Calculated properties

* cobalt diphosphide (CoP<sub>2</sub>) (No. 14): PBEsol theoretical band gap 0.48 eV; vs expt.: band gap = 0.34 eV (powder, temperature dependence of resistivity)